Simulation summary

CoVGe (space group P63/mmc, #194), -1.6% biaxial strain in the (0001) plane
functional: r2SCAN
remark: doubtful: the average over energy may be far from the value at the Fermi level itself, and can even change the other way
density of states within about 0.2 eV of the Fermi energy: 0.968 states/eV per atom

Fr6Se2IBr (space group P-6m2, #187), -1% biaxial strain in the (0001) plane
functional: PET-MAD-S 1.6 (machine-learned potential)
V/N: 58.5 A^3/atom

Sr3Ca3As4P2 (space group P-62m, #189)
functional: PBEsol
ΔH_f: -1.08 eV/atom

Cd2SbAsS4Br2 (space group Cm, #8)
functional: HSE06
remark: doubtful: it includes the strain energy of another functional's geometry
ΔE_mix vs. C2/m CdAsS2Br and C2/m CdSbS2Br: 3.132 meV/atom

HfMo4Se9Te (space group P3m1)
functional: rVV10
remark: without LO-TO splitting
highest optical phonon frequency at Γ: 275 1/cm

CrK2O2 (space group P-3m1, #164)
functional: BLYP
wavenumber of the lowest-lying optical phonon at the Brillouin zone centre (negative if imaginary): -76.88 1/cm

Zn3Cd2Se3Te2 (space group R3m, #160), -1% biaxial strain in the (11-20) plane
functional: Stillinger-Weber (force field)
wavenumber of the lowest-lying optical phonon at the Brillouin zone centre (negative if imaginary): 34.84 1/cm

Sn2Rh (space group Fm-3m, #225)
functional: PBEsol
wavenumber of the lowest-lying optical phonon at the Brillouin zone centre (negative if imaginary): 143.3 1/cm

FeCrV2 (space group Fm-3m, #225)
functional: revTPSS
density of states within about 0.2 eV of the Fermi energy: 0.426 states/eV per atom
Fermi-surface average of v_F: 3.038 10⁵ m/s

t-ZrO2, +4.5% shear strain between [100] and [001]
functional: DD-RSH-CAM+SOC
calculated lowest direct bandgap: 6.918 eV
expt.: ZrO2 (tetragonal, P42/nmc): smallest direct gap 5.87 eV (film, nanostructure, 5 nm layers in Al2O3 nanolaminate, Al2O3 absorption subtracted, optical transmission and reflection)

NiPtMo2 (space group P4/mmm, #123)
functional: PET-OMat-S (machine-learned potential)
V/N: 14.3 A^3/atom

half-Heusler TiPtGe (space group F-43m), -3% biaxial strain in the (110) plane
functional: PBEsol
V/N: 16.7 A^3/atom

CsCl-type CsI, at 2 GPa
functional: HSE06
calculated band gap: 5.00 eV
expt.: CsI (Pm-3m) at ambient pressure: band gap 6.2 eV

Ba3Al2MoO9 (space group P-3m1), at 2 GPa
functional: PBEsol
V/N: 12.0 A^3/atom

Ti2Nb2SeS (space group Imma)
functional: SevenNet-l3i5 (machine-learned potential)
remark: doubtful: it includes the strain energy of another functional's geometry
ΔE_mix vs. P4/nmm TiNbSe and P4/nmm TiNbS: 10.07 meV/atom

BeCdSe2 (space group I-42d, #122)
functional: LDA
V/N: 21.0 A^3/atom

ZrPtO4 (space group I41md)
functional: r2SCAN
m_e*: 1.17 m_0

CuCd5 (space group Pmmm, #47), on the lattice of Ag5Cu
functional: PBEsol
density of states within about 0.2 eV of the Fermi energy: 0.287 states/eV per atom
direction-averaged Drude plasma frequency: 8.913 eV
⟨ρλ⟩ (orientational average): 8.455 10⁻¹⁶ Ω m²

tetragonal WO3 (space group P4/ncc), +1.5% uniaxial strain along [110]
functional: PBEsol
remark: without LO-TO splitting
highest optical phonon frequency at Γ: 1060 1/cm

GaSeCl (space group P21/m, #11), on the lattice of GaSCl
functional: PET-OMat-S+D3(BJ) (machine-learned potential)
wavenumber of the lowest-lying optical phonon at the Brillouin zone centre (negative if imaginary): 57.45 1/cm

perovskite AlTi3C, +2.25% uniaxial strain along [110], other dimensions held
functional: SevenNet-l3i5 (machine-learned potential)
wavenumber of the lowest-lying optical phonon at the Brillouin zone centre (negative if imaginary): 154.1 1/cm

ScAgS2 (space group P-4m2, #115)
functional: RPA@r2SCAN
ΔH_f: -1.29 eV/atom

Zr4C2TeSe (space group P-6m2, #187)
functional: AM05
density of states within about 0.2 eV of the Fermi energy: 0.216 states/eV per atom

MgK2SiS4 (space group I-42m, #121)
functional: MACE-MPA-0 (machine-learned potential)
remark: without LO-TO splitting
highest optical phonon frequency at Γ: 475 1/cm